Computed values

Compound & Symmetry & System & Method & Remark & Result & experiment \\
\hline
beta-NaFeO2-type MgSiN2 & - & under 6 GPa & PBEsol & - & theoretical minimum direct energy gap 4.776 eV & MgSiN2 (Pna21): smallest direct gap = 6.35 eV (film, optical transmittance) \\
KInI3 & R-3 & - & LDA & - & C33 17.32 GPa; C44 5.23 GPa; ν (Hill average) 0.399; longitudinal acoustic velocity (polycrystalline average) 2.304 km s⁻¹; transverse acoustic velocity v_T in polycrystalline form 0.943 km s⁻¹; elastic Debye temperature θ_D 92.68 K & - \\
MoPd2Cu & Fmmm & - & r²SCAN & - & crystal density 10.94 g/cm3; average nearest-neighbor distance 2.685 Å; a-axis lattice constant 5.370 Å; b lattice parameter 5.372 Å; lattice parameter c 7.834 Å; mean Mo-site bond distance (CN = 12) 2.714 Å & - \\
RuO2 & C2/m & - & r²SCAN & - & bulk modulus 192 GPa & RuO2 (rutile, P42/mnm): bulk modulus = 270 GPa (isothermal) \\
RbAmO2F2 & R-3m & - & PBEsol & - & V/N 17.0 Å³/atom & - \\
TaW2Sn & Ama2 & - & SevenNet-0 (machine-learned potential) & - & V/N 17.5 Å³/atom & - \\
chalcopyrite CdGeP2 & I-42d & - & WC & doubtful: it includes the strain energy of another functional's geometry & formation energy per atom -0.09 eV per atom & formation enthalpy = -97.2 kJ/mol \\
CdHfN2 & I41/amd & - & TM & doubtful: it includes the strain energy of another functional's geometry & formation energy per atom -0.82 eV per atom & - \\